trigonal SnHf$_3$O$_8$ (tin hafnium oxide) [P3m1, No. 156], +1.5% equibiaxial strain in (0001)
functional: LDA
electron effective mass: 1.12 mₑ

cubic NaFe$_4$Sb$_{12}$ (sodium iron antimonide) [Im-3, No. 204]
functional: r²SCAN
magnetization M: 0.2 μB/atom

TaNbO5 [Pm]
functional: PBE0
calculated lowest direct band-gap energy E$_{dir}$: 4.503 eV

tetragonal AuCl (gold chloride) [P4$_2$/ncm, No. 138]
functional: vdW-DF-C09
remark: without LO-TO splitting
maximum zone-center phonon frequency (no LO-TO splitting): 341 cm-1

α-C$_2$La
functional: PBEsol
mean density of states in a window of roughly ±0.2 eV centred on E$_F$: 0.331 states/eV per atom
mean magnitude of the group velocity on the Fermi surface: 7.471 10⁵ m/s

tetragonal GeHfO$_4$ [P4/mmm, No. 123]
functional: r²SCAN
ΔH$_f$: -2.4 eV atom⁻¹

hexagonal W$_2$AlN (tungsten aluminum nitride) [P6$_3$/mmc, No. 194], lattice fixed to that of Ti$_2$AlN
functional: PBEsol+SOC
calculated band gap: 0.0 eV

cubic Be-Re-Ga compound Be$_4$ReGa [F-43m, No. 216], +3% uniaxial deformation along [111]
functional: PBEsol
lattice parameter a: 6.185 Å
calculated density: 8.204 g/cm3
nearest-neighbor distance averaged over all atoms: 2.254 Å
minimum first-shell distance around Re: 2.521 Å
distance from rhenium to the furthest atom in its first coordination sphere: 2.686 Å
strain averaged over the two transverse directions: -1.153 %

trigonal GaGe$_2$InTe$_5$ [P3m1, No. 156], +0.75% equibiaxial strain in (0001)
functional: LDA
remark: doubtful
mean density of states in a window of roughly ±0.2 eV centred on E$_F$: 0.331 states/eV per atom

TaNbNi2Al4 [Cm], +2.25% biaxial strain in the (001) plane, other dimensions held
functional: PBEsol
mean density of states in a window of roughly ±0.2 eV centred on E$_F$: 0.774 states/eV per atom
elastic strain energy: 13.70 meV/atom
average in-plane stress (tensile positive): 6.606 GPa

orthorhombic Zr-Ta compound ZrTa [Cmmm, No. 65]
functional: EAM (force field)
θ$_D$ from elastic constants: 265.4 K

rhombohedral ordered Ge$_{0.75}$Si$_{0.25}$ [R3m, No. 160], (0001)-plane biaxial strain: -2.25%, cell clamped out of plane
functional: PET-OMat-S (machine-learned potential)
lowest ω$_{opt}$(Γ) (< 0 if imaginary): 63.62 cm-1

tetragonal LaIrSi$_3$ (lanthanum iridium silicide) [I4mm, No. 107], -2% equibiaxial strain in (001)
functional: r²SCAN
out-of-plane strain ε$_⊥$ for the (001) orientation: 1.440 %

tetragonal S$_{10}$SbTa$_3$ [P4mm, No. 99]
functional: r²SCAN
remark: doubtful: it includes the strain energy of another functional's geometry
ΔH$_f$: -0.4 eV atom⁻¹

tetragonal PbTiO3 [P4mm]
functional: vdW-DF-cx
hole conductivity effective mass (directional harmonic mean): 0.585 mₑ

orthorhombic RbLiTa$_2$O$_6$ (rubidium lithium tantalum oxide) [Pmm2, No. 25], +1% uniaxial deformation along [100]
functional: PBEsol
lattice parameter a: 4.031 Å
lattice constant b: 7.959 Å
lattice constant c: 4.001 Å
calculated density: 7.120 g/cm3
nearest-neighbor distance averaged over all atoms: 2.031 Å
minimum first-shell distance around Li: 1.990 Å

trigonal Co$_2$ZrSi$_6$ (cobalt zirconium silicide) [P-3m1, No. 164], +2% equibiaxial strain in (11-20)
functional: PET-OMAD-S (machine-learned potential)
volume: 15 Å³/atom

hcp Ru [P6$_3$/mmc, No. 194], shear strain of +1.12% between the [0001] and [1-100] directions
functional: EAM (force field)
elastic strain energy: 1.055 meV/atom
shear stress component: 2.225 GPa

Zr2SbSi3 [C2/m]
functional: PET-OMat-S (machine-learned potential)
shear modulus (VRH average): 53.89 GPa
Young's modulus E in the Hill approximation: 138.6 GPa

MnCoB2 [Pmn21]
functional: r2SCAN+rVV10
mean density of states in a window of roughly ±0.2 eV centred on E$_F$: 0.373 states/eV per atom
near-E$_F$ spin polarization: -52.30 %
highest spin magnetic moment among all atomic sites: 2.316 μ_B

hexagonal TiCrB (titanium chromium boride) [P-62m, No. 189]
functional: PET-OMat-S (machine-learned potential)
lowest ω$_{opt}$(Γ) (< 0 if imaginary): 182.6 cm-1

B2 OsTi
functional: PBEsol
volume: 14 Å³/atom
measured: volume 14.47 Å³/atom (diffraction)

orthorhombic GaNbZr$_2$H$_6$ (gallium niobium zirconium hydride) [Amm2, No. 38], external pressure of 1.5 GPa
functional: rVV10
lattice parameter a: 5.985 Å
lattice constant b: 3.199 Å
lattice constant c: 11.06 Å
calculated density: 5.510 g/cm3
nearest-neighbor distance averaged over all atoms: 1.999 Å
average distance from the Ga site to its 6 nearest neighbors: 2.185 Å

orthorhombic Li$_4$P$_4$PbSi [Amm2, No. 38]
functional: PBEsol
ΔH$_f$: -0.1 eV atom⁻¹

pyrochlore Cd$_2$O$_7$Ta$_2$, +1.5% equibiaxial strain in (001)
functional: HSE06@PBE
calculated band gap: 3.5 eV
measured: unstrained Cd2O7Ta2 (Fd-3m): band gap 3.35 eV

RuCo7 [P4/mmm]
functional: SevenNet-l3i5 (machine-learned potential)
ΔH$_f$: 0.0 eV atom⁻¹

hexagonal Be-Zn compound Be$_5$Zn [P6/mmm, No. 191]
functional: vdW-DF-cx
remark: doubtful: the result may have an error that comes from the set-up or the analysis
shear modulus (VRH average): 145.9 GPa
Young's modulus E in the Hill approximation: 344.6 GPa
elastic constant C$_{11}$: 299.9 GPa
elastic constant C$_{12}$: 91.94 GPa
elastic constant C$_{13}$: 106.3 GPa
elastic constant C$_{33}$: 436.9 GPa

monoclinic ZrNb$_3$Si$_4$ (zirconium niobium silicide) [Pm, No. 6]
functional: PET-OMat-S (machine-learned potential)
volume: 16 Å³/atom

triclinic HfTi$_5$N$_6$ (hafnium titanium nitride) [P-1, No. 2], +2.4% equibiaxial strain in (100)
functional: r²SCAN
volume: 10 Å³/atom

tetragonal ClFSn [P4/nmm, No. 129]
functional: PBEsol
volume: 19 Å³/atom
measured: ClFSn (Pnma): volume 22.59 Å³/atom (diffraction)

rock-salt FLi, +0.5% equibiaxial strain in (001)
functional: PBE
volume: 8 Å³/atom
measured: unstrained FLi (Fm-3m): volume 8.17 Å³/atom (diffraction)

tetragonal Ti-Co-Ni-Al compound TiCoNiAl [P4mm, No. 99]
functional: PBE
calculated band gap: 0.0 eV